Calculated properties

compound & space group & case & functional & remark & result & experiment \\
\hline
In₅GaPAs₅ & P3m1 & - & HSE03 & - & calculated band gap 0.31 eV & - \\
scandium indium aluminum nitride (Sc₂InAlN₄) & Cmmm & - & SevenNet-l3i5 (machine-learned potential) & - & mean atomic volume 11.1 Å³/atom & - \\
Ni2CoPd & P4/mmm & - & EAM (force field) & without LO-TO splitting & highest optical phonon frequency at Γ 288 1/cm & - \\
intermetallic MnCoPdNi & Pmm2 & (010) biaxial strain, ε = -1% & PBEsol & - & maximum first-shell bond length around manganese 2.747 Å; out-of-plane strain ε_⊥ for the (010) orientation 1.163 % & - \\
RbKHgO2 & I4mm & - & PBE & doubtful & min. O–1NN distance 2.002 Å; maximum first-shell bond length around oxygen 2.003 Å & - \\
yttrium scandium aluminum nitride (YScAl₂N₄) & R3̄m & - & PBE & - & calculated band gap 0.26 eV & - \\
CoCu & R-3m & - & WC & - & net magnetic moment μ 0.80 μ_B/atom & - \\
chromium tantalum nitride (CrTa₃N₄) & R3̄m & - & PBE & - & mean atomic volume 10.3 Å³/atom & - \\
intermetallic Na₂MgHg & P6₃/mmc & - & RPBE & - & stiffness matrix element C33 23.15 GPa; stiffness matrix element C44 6.95 GPa & - \\
CdCr₂S₄ thiospinel & - & (001) biaxial strain, ε = +2.25% & PBE0 & - & max. atomic spin moment m_s 2.879 μB & unstrained CdCr2S4 (normal cubic spinel, Fd-3m): ordered moment = 3 μB (single crystal, for Cr, 2 K, SQUID magnetometry) \\
cobalt nickel rhodium sulfide (CoNiRh₄S₈) & F4̄3m & - & PBE & - & mean atomic volume 16.3 Å³/atom & - \\
rhombohedral Sb & R3̄m & under 4.5 GPa & revTPSS & - & Fermi velocity averaged over the Fermi surface 7.049 10⁵ m/s & - \\
WMoS₂Se₂ & P6̄m2 & +1% equibiaxial strain in (0001), other strain components zero & GFN1-xTB (tight binding) & doubtful: it relaxed to a cell whose proportions differ from the given one's by over 8% & E_strain 2.173 meV/atom; mean in-plane stress (negative in compression) 1.891 GPa & - \\
BaPbSn2O6 & P4/mmm & - & r2SCAN & - & calculated band gap 1.90 eV & - \\
tantalum titanium nitride (TaTiN) & P4/nmm & (100) biaxial strain, ε = +0.5% & PBE & - & mean atomic volume 12.8 Å³/atom & - \\
ZrWC2 & Pmm2 & -1% uniaxial strain along [001] & MACE-MPA-0 (machine-learned potential) & - & E_strain 1.379 meV/atom; uniaxial stress (tension positive) -3.817 GPa & - \\
iron nickel chloride (FeNiCl₄) & Cmmm & - & optB88-vdW & - & N(E) within ~0.2 eV of E_F 0.772 states/eV per atom; spin polarization P close to the Fermi level -55.56 %; max. atomic spin moment m_s 3.411 μB & - \\
SnReS₂Se₂ & - & freestanding sheet & r2SCAN & - & N(E) within ~0.2 eV of E_F 0.208 states/eV per atom & - \\
InAlPSb & R3m & - & PBE & - & density ρ 4.365 g/cm³; ⟨d_NN⟩ 2.585 Å; a 4.264 Å; cell length c 21.35 Å; mean Al-site bond distance (CN = 4) 2.576 Å & - \\
Si₂GeO₆ & C2 & (001) biaxial strain, ε = +1.5% & PBE & - & E_strain 1.290 meV/atom; mean in-plane stress (negative in compression) 1.102 GPa & - \\
GaAlBAs₃ & P6₃mc & - & PBE+D3(BJ) & - & mean atomic volume 17.9 Å³/atom & - \\
BaLaV2O6 & P4/mmm & - & r2SCAN & - & max. atomic spin moment m_s 1.370 μB & - \\
intermetallic Ru₇Co & Amm2 & - & PET-OMat-S (machine-learned potential) & - & K_0 280 GPa & - \\
palladium copper phosphide (PdCuP) & P6̄2m & - & PET-OMat-S (machine-learned potential) & - & Hill shear modulus 14.82 GPa; aggregate Young's modulus Y (VRH) 42.97 GPa; stiffness matrix element C11 180.1 GPa; stiffness matrix element C12 128.5 GPa; stiffness matrix element C13 125.3 GPa; stiffness matrix element C33 171.8 GPa & - \\
MgNiFe4O8 & F-43m & - & rigid-ion Morse (force field) & - & K_0 186 GPa & - \\
cesium platinum gold oxide (Cs₂PtAuO₆) & Fm3̄m & cell parameters taken from Cs₂PtAuF₆ & revPBE & - & N(E) within ~0.2 eV of E_F 1.525 states/eV per atom & - \\
TaNbAsP & Cm & - & PBEsol & - & mean atomic volume 16.3 Å³/atom & - \\
PbAlSiH & P3m1 & - & rVV10 & - & density ρ 5.580 g/cm³; ⟨d_NN⟩ 2.117 Å; a 4.190 Å; cell length c 5.153 Å; mean Pb-site bond distance (CN = 3) 2.559 Å & - \\
WReS4 & - & sheet & PBE & - & work function 4.30 eV & - \\
Ga₄NPAs₂ & I4̄ & - & GFN1-xTB (tight binding) & - & mean atomic volume 20.3 Å³/atom & - \\
γ-TiH & P4₂/mmc & (001) biaxial strain, ε = -2.4% & WC & - & mean atomic volume 9.4 Å³/atom & - \\
ZrGe₂SiO₈ & Amm2 & - & PBE & - & relative energy E_rel (reference: Pmmm ordering) -20.31 meV/atom & - \\